Computed values

Measurements on WOF4 (C2/m) find a volume of 14.86 Å³/atom (diffraction). r²SCAN+rVV10 gives WOF4 (I4, #79) a cell volume per atom of 13.2 A^3/atom. r²SCAN+rVV10 predicts that Mn3N (P6322, #182) has a cell volume per atom of 11.6 A^3/atom. HSE06+D3 gives ZnLiI3 (Cmc21, #36) a cell volume per atom of 30.8 A^3/atom. r²SCAN+rVV10 gives GaHfCu2 (Fm-3m, #225) a cell volume per atom of 14.3 A^3/atom. r2SCAN meta-GGA gives Sn4Ag4Ho3 (Immm, #71) a cell volume per atom of 22.9 A^3/atom. BEEF-vdW predicts that In4Ni2Sc3 (P-6, #174) has a cell volume per atom of 19.9 A^3/atom. r2SCAN meta-GGA gives VTiCrTe4 (Cm, #8) a cell volume per atom of 25.4 A^3/atom. When MnNi6O8 (Fm-3m) is measured, the volume is 9.60 Å³/atom (diffraction). r2SCAN meta-GGA predicts that murdochite-type MnNi6O8 has a cell volume per atom of 9.5 A^3/atom. Experimentally, ZnLaCsTe3 (Cmcm) has a volume of 37.97 Å³/atom (153 K, diffraction). r2SCAN meta-GGA gives ZnLaCsTe3 (Cmcm, #63) a cell volume per atom of 39.8 A^3/atom. r2SCAN meta-GGA predicts that IrSc15Ge32 (Cm, #8) has a cell volume per atom of 18.3 A^3/atom. r2SCAN meta-GGA predicts that In8AlAs7F48 (R-3, #148) has a cell volume per atom of 14.8 A^3/atom. r2SCAN meta-GGA predicts that Mg6Ce2Si3 (P-62m, #189) has a cell volume per atom of 22.8 A^3/atom. r²SCAN+rVV10 gives Dy2Se2S (Immm, #71) a cell volume per atom of 27.2 A^3/atom. In experiments on Si3N4 (P31c), the volume is 10.49 Å³/atom (diffraction). r²SCAN+rVV10 predicts that α-Si3N4 has a cell volume per atom of 10.4 A^3/atom. When BiTe (P-3m1) is measured, the volume is 33.89 Å³/atom (diffraction). vdW-DF-cx predicts that BiTe (P-3m1, #164) has a cell volume per atom of 33.9 A^3/atom. Measurements on Li3PO4 (Pmn21) find a volume of 9.72 Å³/atom (diffraction). r2SCAN meta-GGA gives β-Li3PO4 a cell volume per atom of 9.6 A^3/atom.